DFT results

compound & symmetry & case & functional & remark & result & experiment \\
\hline
2H-barium manganese trioxide & P6$_3$/mmc & - & LDA+U & not the ground state & largest spin moment on one atom 2.951 μB & ordered moment 1.31 μB (for Mn, 1.7 K, neutron powder diffraction) \\
KMnSiO$_4$ & P1 & - & PBE+U & - & largest spin moment on one atom 3.810 μB & - \\
La$_2$FeAlO$_6$ & P4/mmm & at 20 GPa & vdW-DF-cx & doubtful & largest spin moment on one atom 1.424 μB & - \\
tetragonal PbVO$_3$ & - & +2.25% biaxial strain in the (001) plane & PBE & - & largest spin moment on one atom 0.928 μB & - \\
magnesium manganese(III) oxide (MgMn$_2$O$_4$) & Fddd & - & SCAN & - & largest spin moment on one atom 3.649 μB & - \\
Sr$_4$V$_6$O$_{13}$ & I$\bar{4}$3m & - & PBE+U & - & largest spin moment on one atom 1.920 μB & - \\
NiSnNb$_2$O$_8$ & C2/m & +1% biaxial strain in the (001) plane, other dimensions held & PBE & - & largest spin moment on one atom 1.582 μB; energy relative to the unstrained cell 1.407 meV/atom; mean in-plane stress, positive in tension 1.987 GPa & - \\
Na$_{11}$Li$_3$Co$_2$O$_9$ & P3 & - & PBE+U & - & largest spin moment on one atom 2.640 μB & - \\